Simulation summary

Q: What does HSE06 give for Ag6Mo2O7IF3 (P3m1, #156)?
A: The computed Eg^dir is 3.45 eV.

Task: estimate the HSE06 result for SrSi(BO3)2 (I-42d, #122).
Answer: computed Eg^dir 6.90 eV

Task: estimate the HSE06 result for BaCaSiO4 (I-4, #82).
Answer: computed Eg^dir 5.91 eV

Task: estimate the r2SCAN+U result for NaMn2GaO4 (sodium manganese gallium oxide) (I-42m, #121).
Answer: computed Eg^dir 1.88 eV

Q: What does HSE06 give for Ruddlesden-Popper Ba2ZrO4?
A: The computed Eg^dir is 4.79 eV.

Task: estimate the HSE06 result for ordered Cs0.5Li0.5Cl (P4/nmm, #129).
Answer: computed Eg^dir 6.72 eV

Q: What does HSE06 give for LiF (lithium fluoride)?
A: The computed Eg^dir is 11.67 eV.
When LiF (Fm-3m) is measured, the band gap is 13.7 eV (rock salt, mostly low-temperature values).

Task: estimate the HSE06 result for AlOF (I4/mmm, #139).
Answer: computed Eg^dir 8.33 eV

Q: What does HSE06 give for CsSrAs (cesium strontium arsenide) (P4/nmm, #129)?
A: The computed Eg^dir is 1.80 eV.

Task: estimate the r2SCAN+U result for Fe3AlO6 (iron aluminum oxide) (R32, #155).
Answer: computed Eg^dir 2.37 eV

Task: estimate the HSE06 result for YZnAsO (R-3m).
Answer: computed Eg^dir 1.57 eV
In experiments on YZnAsO (P4/nmm), the band gap is 1.9 eV (optical).

Q: What does r2SCAN+U+rVV10 give for CsMnCl3 (cesium manganese chloride) (Pm-3m, #221)?
A: The computed Eg^dir is 4.78 eV.

Q: What does HSE06 give for SrZn(CO3)2 (I-42d, #122)?
A: The computed Eg^dir is 6.24 eV.

Task: estimate the r2SCAN+U result for MnCr2Cl6 (manganese chromium chloride) (P4_2/mmc, #131).
Answer: computed Eg^dir 1.15 eV